crystal  symmetry  case  functional  remark  result  expt.
HoY3Fe4Ge8O28  P1  interstitial Cl  r2SCAN+U  4f moments left out  volume that one added Cl atom takes up 34.1 Å³; change of the cell's net moment with one Cl atom added 1 μB  -
Mg3MnNi2  Fd-3m  -  DFT-r2SCAN  the magnetic order is undecided  largest atomic moment 3.39 μB; magnetisation 0.48 T; size of the spin polarisation at Fermi level 15 %; lead of parallel spins over the best other order 2 meV per magnetic atom  -
La5RuTe4  I4/m, tetragonal  (110)-oriented surface  DFT-r2SCAN  -  surface energy 0.51 J/m²  -
Heusler Pd2MnAl  -  neutral missing Al atom, Al-rich  DFT-r2SCAN  -  formation energy 2.67 eV  -
Ti3Cu4  I4/mmm, tetragonal  -  DFT-PBEsol  -  mean surface energy of the equilibrium shape 2.184 J/m²; flatness of the equilibrium shape 1; elongation of the equilibrium shape 1.06; formation energy of a 5 nm particle 0.096 eV per atom  -
Sc6In2N  Fm-3m, cubic  -  r2SCAN+rVV10  -  shear modulus 44 GPa; Young's modulus 113 GPa  -
LiLa(CO3)2  C2/c, monoclinic  -  r2SCAN+rVV10  -  formation energy -2.38 eV per atom  -
Mg2Si2As3P  C2  -  DFT-r2SCAN  -  shear modulus 34 GPa; Young's modulus 87 GPa  -
hexagonal yttrium disilicide  -  Ga in dilute solid solution  DFT-r2SCAN  -  heat of solution of Ga -0.40 eV; heat of solution of Ga at saturation -0.14 eV; change of volume by one atom of Ga 2.6 Å³  -
Nb5S2  I4/mmm  (001) surface  r2SCAN+rVV10  -  surface energy 0.36 J/m²  -
Zr5Ge2Te2  Cmce, orthorhombic  (100)-oriented surface  r2SCAN+rVV10  -  work function 3.88 eV  -
CsCuZrSe3  Cmcm, orthorhombic  -  DFT-r2SCAN  -  bulk modulus 36 GPa  -
Cu16Hg7MnGe8S32  Cm  -  DFT-r2SCAN  -  formation energy -0.40 eV per atom  -
Ti3ZnO  Pm-3m  -  DFT-r2SCAN  -  mean surface energy of the equilibrium shape 1.696 J/m²; flatness of the equilibrium shape 1; elongation of the equilibrium shape 1; formation energy of a 5 nm particle -1.050 eV per atom  -
Na4SnSe4  P-421c  -  DFT-r2SCAN  -  formation energy -1.10 eV per atom  -
rubidium tetrathiomolybdate  Pnma, orthorhombic  -  r2SCANh  -  volume 30.8 Å³ per atom  volume 30.18 Å³/atom (293 K, diffraction)
orthorhombic germanium selenide  -  -  the single-layer tool (HSE06, on r2SCAN+D4's structure)  -  band gap of a free layer in HSE06 1.97 eV  -
ordered Mg0.2Cd0.8O  P3m1, trigonal  start: HSE06  G0W0 from HSE06  -  least direct gap by G0W0 from HSE06 1.67 eV; excess of the least direct gap over the band gap by G0W0 from HSE06 0.00 eV  -
orthorhombic silver gallium sulfide  -  (210)-oriented surface  DFT-r2SCAN  perhaps lowered by a distortion  surface energy 0.48 J/m²  -
danburite (CaSi2B2O8)  -  -  DFT-r2SCAN  -  net magnetic moment 0.00 μB per atom  -
Heusler Cu2TiAl  -  (100)-oriented surface  DFT-r2SCAN  -  surface energy 2.14 J/m²  -
LiGeBO4  I-4  -  DFT-r2SCAN  -  calculated band gap 5.51 eV  -
ordered Hf0.5Zr0.5O2  P-4m2, tetragonal  start: r²SCAN  G0W0 from r2SCAN  -  least direct gap by G0W0 from r2SCAN 6.46 eV; excess of the least direct gap over the band gap by G0W0 from r2SCAN 0.08 eV  -
Ga4SiO8  C2/m  Ti on Si's site  r2SCAN, against HSE06's band edges  -  defect's donor level, below the conduction-band bottom 3.83 eV; defect's acceptor level, above the valence-band top 3.98 eV; defect's deepest level, from the nearer band edge 0.77 eV  -
Ba3Rh4Sn4  I-43m, cubic  -  DFT-r2SCAN  -  net magnetic moment 0.00 μB per atom  -
Cs2Mg3SnP4  Cm, monoclinic  -  DFT-r2SCAN  -  shear modulus 23 GPa; Young's modulus 58 GPa  -
Y3In5S12  P2_1/m, monoclinic  -  DFT-r2SCAN  -  net magnetic moment 0.00 μB per atom  -
CaPtZn  Pnma, orthorhombic  -  r2SCAN+rVV10  -  calculated band gap 0.00 eV  -
Mg2NbN3  C2/c, monoclinic  -  G0W0 with spin-orbit coupling  -  calculated band gap 2.01 eV  -
ordered GeTe0.5Se0.5  Pm, monoclinic  C at an interstitial site  a hydrogen-like model (on r2SCAN+rVV10's band mass)  a hydrogen-like estimate  defect's acceptor level, above the valence-band top 0.00 eV; defect's deepest level, from the nearer band edge 0.00 eV  -
InMoO4  Cmmm, orthorhombic  -  r2SCAN+rVV10  -  bulk modulus 214 GPa  -
DyCdIn  P-62m, hexagonal  -  DFT-r2SCAN  -  bulk modulus 68 GPa  -